First-principles data

Cu2Zn2MnSnO6 (Pm) by r2SCAN+U => max. atomic moment 3.96 μ_B, saturation magnetisation μ_0M_s 0.00 T, energetic preference for ferromagnetism over the lowest-lying alternative ordering -70 meV per magnetic atom
lithium cobalt iron sulfide (Li4CoFeS4) (Pc) by r²SCAN => max. atomic moment 3.29 μ_B, saturation magnetisation μ_0M_s 0.00 T, unsigned degree of spin polarisation at E_F 0.00 %, energetic preference for ferromagnetism over the lowest-lying alternative ordering -108 meV per magnetic atom
NiBe3O (P-4m2) by r²SCAN (remark: the magnetic order is undecided) => max. atomic moment 0.37 μ_B, saturation magnetisation μ_0M_s 0.07 T, unsigned degree of spin polarisation at E_F 14 %, energetic preference for ferromagnetism over the lowest-lying alternative ordering -1 meV per magnetic atom
TaMnAl intermetallic (Cmcm) by r²SCAN => max. atomic moment 2.90 μ_B, saturation magnetisation μ_0M_s 0.00 T, unsigned degree of spin polarisation at E_F 0.00 %, energetic preference for ferromagnetism over the lowest-lying alternative ordering -144 meV per magnetic atom
calcium copper oxide (CaCu2O3) (C2/c) by r2SCAN+U => max. atomic moment 0.62 μ_B, saturation magnetisation μ_0M_s 0.00 T, energetic preference for ferromagnetism over the lowest-lying alternative ordering -45.4 meV per magnetic atom [experiment: CaCu2O3 (Pmmn): ordered moment = 0.2 μB (for Cu)]
indium tungsten oxide (In5W8O20) (P21/c) by r²SCAN (remark: the magnetic order is undecided) => max. atomic moment 0.09 μ_B, saturation magnetisation μ_0M_s 0.02 T, unsigned degree of spin polarisation at E_F 26 %
Rb6Co2O7 (P21/c) by r²SCAN => max. atomic moment 2.85 μ_B, saturation magnetisation μ_0M_s 0.00 T, energetic preference for ferromagnetism over the lowest-lying alternative ordering -180 meV per magnetic atom
MgNi2Bi intermetallic (P-4) by r2SCAN+rVV10 (remark: the magnetic order is undecided) => max. atomic moment 0.71 μ_B, saturation magnetisation μ_0M_s 0.01 T, unsigned degree of spin polarisation at E_F 3 %, energetic preference for ferromagnetism over the lowest-lying alternative ordering 0.0 meV per magnetic atom